Simulation summary

InTe [R-3m], -2.4% (0001) biaxial strain by optB88-vdW -> calculated energy band gap 0.4 eV; vs observed: unstrained InTe (I4/mcm): band gap = 0.22 eV (polycrystal, optical absorption)
GaHf$_2$Sb$_3$ [P-4m2], cell parameters taken from Hf$_2$SnSb$_3$ by rev-vdW-DF2 -> calculated energy band gap 0.0 eV
AlLaS$_2$ [P2$_1$/m] by hybrid DFT (HSE06) -> calculated energy band gap 1.3 eV
RuNdAsO [P4/nmm] by DFT (r2SCAN) (remark: doubtful: the cell isn't fully relaxed) -> calculated energy band gap 0.0 eV
zinc-blende ZnTe, under +2.25% shear between [110] and [001] by DD-r²SCANH -> calculated energy band gap 2.3 eV; vs observed: unstrained ZnTe (F-43m): band gap = 2.3 eV (bulk)
InN [F-43m], -1.5% (110) biaxial strain by hybrid DFT (HSE06) -> calculated energy band gap 0.6 eV; vs observed: unstrained InN (zincblende, F-43m): band gap = 0.61 eV (direct)
GaAl2As3 [Imm2], at 4 GPa by HLE17 -> calculated energy band gap 2.1 eV
ZnRh$_2$Ca$_2$ [Immm] by r²SCAN+SOC -> calculated energy band gap 0.0 eV
WGe2 [I4/mmm], -1% uniaxial strain along [110] by hybrid DFT (HSE06) -> calculated energy band gap 0.0 eV
ordered BaTe$_{0.75}$Se$_{0.25}$ [Pm-3m], cell parameters taken from Ba$_4$PoTe$_3$ by rMS-RPBEl -> calculated energy band gap 2.2 eV
AlAuSe$_2$ [P2/c] by rev-vdW-DF2 -> calculated energy band gap 0.6 eV
ZrHf$_2$S$_4$Se$_2$ [Cm] by N12 -> calculated energy band gap 0.8 eV
TiSn$_2$Se$_4$Te$_2$ [C2/m], at 3 GPa by r²SCAN+D3(BJ) -> calculated energy band gap 0.0 eV
Hf2AlC [R3m], on the lattice of Hf2GaC by hybrid DFT (HSE06) -> calculated energy band gap 0.0 eV
SnIn$_2$HgI$_4$ [C2/m] by DFT (r2SCAN) -> calculated energy band gap 1.4 eV
ScMgNO [P4/mmm], under uniaxial strain of -2.4% in the [001] direction by hybrid DFT (HSE06) -> calculated energy band gap 2.0 eV
CdPt$_5$P [P4/mmm] by hybrid DFT (HSE06) -> calculated energy band gap 0.0 eV
AgZn2GaS4 [I-42m] by hybrid DFT (HSE06) -> calculated energy band gap 2.7 eV
Cu$_4$AuHf [F-43m], at 2 GPa by optB86b-vdW -> calculated energy band gap 0.0 eV
Bi$_3$Sb$_3$WO$_{12}$ [R3] by hybrid DFT (HSE06) -> calculated energy band gap 3.4 eV
Mg$_2$SiO$_4$ [P-3m1] by SOGGA -> calculated energy band gap 4.7 eV; vs observed: Mg2SiO4 (forsterite, Pnma): optical gap = 7.5 eV (single crystal, onset of absorption, possibly excitonic, band gap may be higher, optical transmission)
Bi$_2$Sr$_2$O$_7$ [Imma] by HISS -> calculated energy band gap 2.7 eV
Pd$_2$KH [Fd-3m] by PBEsol0 -> calculated energy band gap 1.5 eV
wurtzite CdS [P6$_3$mc], under uniaxial strain of -0.5% in the [1-100] direction by DFT (r2SCAN) -> calculated energy band gap 1.6 eV; vs observed: unstrained CdS (wurtzite, P63mc): band gap = 2.53 eV (300 K)